DFT results

| Formula | Method | Cell volume per atom [Å³ per atom] | lab value |
|---|---|---|---|
| 6H-rubidium magnesium chloride | r²SCAN+rVV10 | 25.0 | volume = 25.54 Å³/atom (diffraction) |